Calculated properties

- double perovskite Ca2CoO6Ta: PBE volume 11.3 Å³/atom
- HgCd3O4 [C2]: r2SCAN computed band gap 0.43 eV
- EuH4N2 [I4_1/amd]: r2SCAN energy of formation -0.62 eV/atom
- B6LuTiV [P-6m2]: r2SCAN net moment 0.00 μB/atom
- vacancy-ordered double perovskite Rb2TiCl6 [Fm-3m]: HSEsol volume 27.2 Å³/atom; vs experimental value: volume 27.13 Å³/atom (diffraction)
- Cu2As2O7 [C2/m]: r2SCAN density 4.76 g/cm³, energy above competing phases 12 meV/atom, cohesive energy 4.14 eV/atom; vs experimental value: Cu2As2O7 (monoclinic): density 4.67 g/cm³
- tetragonal NaNbO3 [P4/mbm]: r2SCAN volume 11.9 Å³/atom; vs experimental value: NaNbO3 (Pbcm): volume 11.88 Å³/atom (diffraction)
- Sr2Co2O5 [P21]: r2SCAN density 5.15 g/cm³, cohesive energy 5.13 eV/atom